Cu4Hg2SiGeS8 (space group Pm) (uniaxial strain ε = -1% along [100]) was studied in r²SCAN, where its volume equals 19.5 Å³ per atom.
YLuO3 (space group Pnma) (+1.5% biaxial strain in the (001) plane) was studied in PBEsol, where its volume equals 13.5 Å³ per atom.
Within LDA, gamma-MoC (space group P-6m2) (+2% biaxial strain parallel to (10-10)) is found to have a volume of 10.3 Å³ per atom.
InAlPSb (space group R3m) (-1.2% biaxial strain parallel to (0001)) was studied in PET-MAD-S 1.6 (machine-learned potential), where its volume equals 26.7 Å³ per atom.
CaLaRhNi (space group Amm2) was studied in r²SCAN, where its volume equals 22.7 Å³ per atom.
TiZn2Si (space group P4/mmm) (-2% biaxial strain parallel to (001)) was studied in rSCAN, where its volume equals 13.7 Å³ per atom.
When ZnPbF6 (R-3) is measured, the volume is 13.86 Å³/atom (diffraction). Within HSE06, ZnPbF6 (space group R-3) is found to have a volume of 15.1 Å³ per atom.
Within PBEsol, In4AlBi3Sb2 (space group C2) is found to have a volume of 35.3 Å³ per atom.